Calculated properties

We ran DFT-r2SCAN on TiNiSi-type MnCoGe and found that its density ρ is 7.951 g/cm^3, its nearest-neighbor distance averaged over all atoms is 2.403 Å, its lattice parameter a is 5.910 Å, its b is 3.825 Å, its c is 6.893 Å and its average distance from Ge to its 9 nearest neighbors is 2.486 Å. Experimentally, it has a = 5.966, b = 3.822, c = 7.059 Å (295 K, X-ray powder diffraction, on the paper's own axes).

We ran DFT-r2SCAN on Ba2ZnHg3Al2Ge2 (space group C2) and found that its density ρ is 7.755 g/cm^3, its nearest-neighbor distance averaged over all atoms is 2.838 Å, its lattice parameter a is 6.455 Å, its b is 11.72 Å, its c is 6.462 Å and its β (conventional cell) is 91.62 degrees.

We ran DFT-HSE06 on Al3Ga3P5As (space group P1) and found that its density ρ is 3.449 g/cm^3, its nearest-neighbor distance averaged over all atoms is 2.374 Å, its lattice parameter a is 5.507 Å, its b is 6.740 Å, its c is 7.785 Å and its average distance from Ga to its 4 nearest neighbors is 2.386 Å.

When PdPtAuZn (space group I4/mmm) is calculated with DFT-r2SCAN, the density ρ is 15.45 g/cm^3, the nearest-neighbor distance averaged over all atoms is 2.663 Å, the lattice parameter a is 4.141 Å, the c is 14.14 Å, the average distance from Pd to its 13 nearest neighbors is 2.821 Å and the average distance from Pt to its 13 nearest neighbors is 2.821 Å.

When Ba2HgP2 (space group Cmc21) is calculated with DFT-HSE06, the density ρ is 5.832 g/cm^3, the nearest-neighbor distance averaged over all atoms is 2.865 Å, the lattice parameter a is 4.469 Å, the b is 17.25 Å, the c is 7.938 Å and the average distance from P to its 2 nearest neighbors is 2.784 Å.

We ran r2SCAN+rVV10 on SrGe2I6 (space group C2/m) and found that its density ρ is 4.677 g/cm^3, its nearest-neighbor distance averaged over all atoms is 3.029 Å, its lattice parameter a is 18.61 Å, its b is 4.380 Å, its c is 8.837 Å and its β (conventional cell) is 101.4 degrees.

We ran DFT-r2SCAN on Zr2Rh12AlGa (space group I4/mmm) and found that its density ρ is 10.82 g/cm^3, its nearest-neighbor distance averaged over all atoms is 2.688 Å, its lattice parameter a is 7.763 Å, its c is 7.710 Å, its average distance from Ga to its 12 nearest neighbors is 2.710 Å and its average distance from Al to its 12 nearest neighbors is 2.704 Å.

We ran DFT-r2SCAN on Ti12AlCd3P2 (space group P-6) and found that its density ρ is 5.409 g/cm^3, its nearest-neighbor distance averaged over all atoms is 2.630 Å, its lattice parameter a is 7.330 Å, its c is 6.601 Å, its average distance from Cd to its 11 nearest neighbors is 2.927 Å and its average distance from Al to its 11 nearest neighbors is 2.871 Å.

We ran DFT-PBEsol on TlInAl2Po4 (space group I422) and found that its density ρ is 8.062 g/cm^3, its nearest-neighbor distance averaged over all atoms is 2.923 Å, its lattice parameter a is 8.517 Å, its c is 6.866 Å, its average distance from Tl to its 10 nearest neighbors is 3.543 Å and its average distance from In to its 10 nearest neighbors is 3.543 Å.

When SrCaZrPbO6 (space group R3) is calculated with DFT-PBEsol, the density ρ is 6.225 g/cm^3, the nearest-neighbor distance averaged over all atoms is 2.155 Å, the lattice parameter a is 5.791 Å, the c is 14.39 Å, the average distance from Ca to its 6 nearest neighbors is 2.405 Å and the average distance from Sr to its 6 nearest neighbors is 2.574 Å.

When KNa2YCl6 (space group R-3) is calculated with DFT-PBEsol, the density ρ is 2.221 g/cm^3, the nearest-neighbor distance averaged over all atoms is 2.697 Å, the lattice parameter a is 7.307 Å, the average distance from K to its 6 nearest neighbors is 3.087 Å and the average distance from Na to its 6 nearest neighbors is 2.854 Å.

We ran DFT-PBEsol on Zn5Te2SSe2 (space group P1) and found that its density ρ is 5.403 g/cm^3, its nearest-neighbor distance averaged over all atoms is 2.423 Å, its lattice parameter a is 5.749 Å, its b is 7.037 Å, its c is 7.039 Å and its average distance from S to its 4 nearest neighbors is 2.342 Å.